Computed values

LiCa3OsO6 (space group R-3c)
functional: r2SCANh
E_form: -2.52 eV/atom

silicon hexaboride (space group Pm-3m)
functional: r²SCAN
E_form: 0.51 eV/atom
lab value: SiB6 (phase not stated): formation enthalpy -117 kJ/mol

rock salt lead selenide
functional: r2SCAN, corrected for spin-orbit coupling
E_form: -0.57 eV/atom
lab value: formation enthalpy -102.9 kJ/mol (298 K)

BaSn5 (space group P6/mmm)
functional: PBE+D3
E_form: -0.36 eV/atom

BaCuB2O5 (space group C2)
functional: LDA
E_form: -2.45 eV/atom

zabuyelite (Li2CO3) (space group C2/c)
functional: r²SCAN
E_form: -2.02 eV/atom
lab value: formation enthalpy -1215.9 kJ/mol (298 K)

szomolnokite (FeSO4·H2O)
functional: PBEsol
E_form: -1.24 eV/atom
lab value: formation enthalpy -297.3 kcal/mol for FeSO4(H2O) (szomolnokite)

pyrite-type OsS2 (space group Pa-3)
functional: PBE0
E_form: -0.55 eV/atom
lab value: formation enthalpy -35 kcal/mol (298 K)

lithium zinc phosphate (space group Cc)
functional: BLYP
E_form: -2.20 eV/atom

tetragonal barium molybdate
functional: RPBE
E_form: -2.48 eV/atom
lab value: formation enthalpy -373.8 kcal/mol (298 K)

MgCu2-type ScNi2
functional: r2SCAN0
E_form: -0.32 eV/atom
lab value: formation enthalpy -129 kJ/mol (give or take 0.024, by direct synthesis calorimetry)

A-type praseodymium(III) oxide (space group P-3m1)
functional: BEEF-vdW
E_form: -3.32 eV/atom
lab value: formation enthalpy -432.5 kcal/mol, or -3.751 eV/atom (hexagonal, 298 K)